Calculated properties

At the PBEsol level, AuCo2Sn2 (Pmma) shows a net magnetic moment of 0.10 μB/atom. According to PET-OMat-S (machine-learned potential), SrPtGe3 (I4mm) (-1.5% biaxial strain in the (001) plane) has an energy relative to the unstrained cell of 3.461 meV/atom and a mean in-plane stress, positive in tension of -1.724 GPa. At the rev-vdW-DF2 level, TiPtTe₄ (P2/m) shows a formation energy of -0.45 eV/atom. At the MACE-MPA-0 (machine-learned potential) level, RuNi2Al3 (P-3m1) (-0.75% biaxial strain in the (11-20) plane) shows an energy relative to the unstrained cell of 1.499 meV/atom and a mean in-plane stress, positive in tension of -2.575 GPa. According to vdW-DF-cx, Mo4Rh8Co3Ni (Cm) has a net magnetic moment of 0.13 μB/atom. According to r2SCAN, dicobalt boride (Fddd) has a density of states within about 0.4 eV of the Fermi level of 0.727 states/eV per atom, a spin polarisation near the Fermi level of -58.18 %, a largest spin moment on one atom of 1.425 μB and an energy relative to the I4/mcm structure of -0.82 meV/atom. Experimentally, Co2B (I4/mcm) has an ordered moment of 0.764 μB (for Co, saturation magnetization). According to PET-OMat-S (machine-learned potential), CsRbPdSe₂ (Imm2) has a volume of 32.1 Å³/atom. According to HSE06, Mg₃Al₂O₆ (R3m) has a formation energy of -2.83 eV/atom. At the TM level, Ti₂NbMoC₃ (Cm) shows a density of states within about 0.2 eV of the Fermi level of 0.413 states/eV per atom. At the r2SCAN level, Rh₃Ni₂Cu (P3m1) shows a net magnetic moment of 0.60 μB/atom. At the PBEsol level, HfTiGe₂O₈ (I4̄) (+0.8% (001) biaxial strain) shows a volume of 9.9 Å³/atom. According to r2SCAN+rVV10, InZnI₃ (C2/m) has a theoretical band gap of 2.91 eV.